C10H6Te2 (P-1): theory against experiment

### Volume
| source | value | notes |
|---|---|---|
| r²SCAN+D3(BJ) | 12.59 Å³/atom | calculated |
| HSE06+D3 | 13.16 Å³/atom | calculated |
| r²SCAN+rVV10 | 12.5 Å³/atom | calculated |
| rVV10 | 12.59 Å³/atom | calculated |
| r²SCAN+D3(BJ)-ATM | 12.75 Å³/atom | calculated |
| PET-OMAD-S+D3(BJ) (machine-learned potential) | 11.63 Å³/atom | calculated |
| PET-OMat-S+D3(BJ) (machine-learned potential) | 12.47 Å³/atom | calculated |
| measured | 13.11 Å³/atom | 298 K, diffraction |